r²SCAN predicts that wurtzite GaAs (P63mc) (+1.5% (11-20) biaxial strain) has a V/N of 23.3 Å3/atom. Experiment gives unstrained GaAs (F-43m) a volume of 22.59 Å³/atom (diffraction).